Simulation summary

compound & symmetry & system & theory & remark & result & expt. \\
\hline
CdZnSSe & P3m1 & - & GGA-PBEsol & - & formation energy per atom -0.62 eV/atom & - \\
SrTiO3 & P4mm & - & LDA & - & atomic volume 11.5 Å3/atom & SrTiO3 (Pm-3m): volume = 11.91 Å³/atom (diffraction) \\
ordered ZnSe₀.₅S₀.₅ & #156 & - & LDA & - & hole effective mass (harmonic mean over directions) 0.304 m_0 & - \\
Ca₂SbPO₆ & #225 & under 8 GPa & GGA-PBE & without LO-TO splitting & highest Γ-point phonon frequency 820 cm^-1 & - \\
Cs₂S₃ & #36 & - & PET-MAD-S 1.6 (machine-learned potential) & - & formation energy per atom -1.03 eV/atom & - \\
BaCaOS & #63 & - & GGA-PBEsol & - & conduction-band effective mass 0.66 m_0 & - \\
SiO₂ & #141 & under 9 GPa & non-SCC DFTB (tight binding) & - & enthalpy relative to the P3121 phase 147.9 meV per atom & - \\
ordered Al₁.₇₅Ga₀.₂₅NP & #6 & under 6 GPa & GGA-PBEsol & - & atomic volume 14.2 Å3/atom & - \\
C15 ScAl₂ & - & - & GGA-PBE & - & bulk modulus B0 88 GPa & - \\
PtSb₂ & #164 & - & optB86b-vdW & - & average DOS within approximately ±0.4 eV of the Fermi level 0.483 states/eV per atom & - \\
TiTaRuPt & #47 & - & PET-OMat-S (machine-learned potential) & - & formation energy per atom -0.58 eV/atom & - \\
Cr3Si & Fm-3m & - & GGA-PBEsol & - & Debye temperature from elastic constants 551.8 K & Cr3Si (Pm-3n): Debye temperature = 439 K (film, Bloch-Grüneisen fit with parallel resistor, resistivity fit) \\
NbPF & Cmmm & -3.6% uniaxial strain along [010], other dimensions held & GGA-PBEsol & doubtful & ΔE vs. the undeformed cell 27.74 meV per atom & - \\
ordered In₀.₅Ga₀.₅P₀.₅As₀.₅ & #160 & (0001)-plane biaxial strain: +2.4% & HSE06 & - & calculated minimum direct band gap 0.757 eV & - \\
Ca₃SiSe & #74 & - & r²SCAN & - & hole effective mass (harmonic mean over directions) 0.683 m_0 & - \\
HAlO₂ & #36 & - & PBE+D3(BJ) & doubtful & hole effective mass (harmonic mean over directions) 1.120 m_0 & - \\
PdCoOSe & #160 & uniaxial [0001] strain of +1.5% & GGA-PBEsol & - & atomic volume 13.7 Å3/atom & - \\
ZrO2 & P42/nmc & - & PET-OMat-S+D3(BJ) (machine-learned potential) & - & C44 33.78 GPa; Poisson's ratio (Hill) 0.318 & Poisson's ratio = 0.31 (298 K, partially stabilised with 3 mol% Y2O3) \\
Ca₇La & #187 & (0001)-plane biaxial strain: -1% & TPSS & - & calculated band gap 0.00 eV & - \\
B2 AgLa & - & (001)-plane biaxial strain: -1% & GGA-PBE & - & atomic volume 28.0 Å3/atom & unstrained AgLa (Pm-3m): volume = 26.58 Å³/atom (diffraction) \\
ordered MgSn₀.₅Si₀.₅N₂ & #82 & (001)-plane biaxial strain: -3% & TPSS & - & conduction-band effective mass 0.25 m_0 & - \\
FeNiB₂ & #119 & (100)-plane biaxial strain: +2.4% & vdW-DF-C09 & - & total magnetic moment per atom 0.28 Bohr magnetons per atom & - \\
In₂Ga₂N₃As & #156 & under 3 GPa & PBE+D3(BJ) & - & atomic volume 15.6 Å3/atom & - \\
Bi₃As₅ & #160 & under 3 GPa & PW91 & doubtful & average DOS within approximately ±0.2 eV of the Fermi level 0.078 states/eV per atom & - \\
Cd₃Mn₂Te₅ & #166 & antiferromagnetic order between adjacent (10-10) planes & r²SCAN & - & total magnetic moment per atom 0.00 Bohr magnetons per atom & - \\
SrHfO₃ & #74 & - & HSE06@PBE & - & calculated band gap 5.85 eV & SrHfO3 (cubic perovskite, Pm-3m): band gap = 6.1 eV \\
Co₅NiSi₃ & #38 & keeping the Pt₅NiSi₃ lattice & GGA-PBEsol & - & total magnetic moment per atom 0.55 Bohr magnetons per atom & - \\
HfNb2MoN4 & Cm & -0.75% uniaxial strain along [001] & PET-MAD-S 1.6 (machine-learned potential) & - & atomic volume 10.6 Å3/atom & - \\
Sr₃SnTi₂O₉ & #123 & - & optB88-vdW & - & conduction-band effective mass 0.66 m_0 & - \\
LaTaO₄ & #36 & (001)-plane biaxial strain: +3.6% & WC & - & atomic volume 14.0 Å3/atom & unstrained LaTaO4 (Cmc21): volume = 13.61 Å³/atom (diffraction) \\
Ba₂H₃NO₆ & #189 & (0001)-plane biaxial strain: +3.6% & GGA-PBEsol & without LO-TO splitting & highest Γ-point phonon frequency 3642 cm^-1 & - \\
GaN & #42 & - & LDA & without LO-TO splitting & highest Γ-point phonon frequency 746 cm^-1 & GaN (F-43m): highest zone-centre phonon = 552 cm⁻¹ \\